| Compound | Symmetry | System | Method | Volume [Å³ per atom] | experimental value |
|---|---|---|---|---|---|
| In1 Sb6 Sc1 Y4 | Cm, monoclinic | - | r2SCAN+SOC | 35.6 | - |
| SrLuCuSe3 | Cmcm | - | DFT (PBEsol) | 22.8 | - |
| Mo5 Ta1 | Cmmm, orthorhombic | - | r2SCAN meta-GGA | 16.0 | - |
| Ca6 S4 Se1 Te1 | C2, monoclinic | - | PET-OMAD-S (machine-learned potential) | 24.2 | - |
| F6 Na2 Pb1 Zn1 | Fm-3m, cubic | - | PET-MAD-S 1.6+D3(BJ) (machine-learned potential) | 16.4 | - |
| BP (boron monophosphide) | P63/mmc, hexagonal | external pressure of 2 GPa | optB88-vdW | 10.5 | BP (F-43m) at ambient pressure: volume = 11.77 Å³/atom (diffraction) |
| Cr1 O6 Pb2 Sb1 | C2/m, monoclinic | - | DFT (PBEsol) | 12.4 | - |
| Mn1 Ni4 Pt1 | Cmmm, orthorhombic | -0.75% uniaxial strain parallel to [100] | SevenNet-l3i5 (machine-learned potential) | 12.0 | - |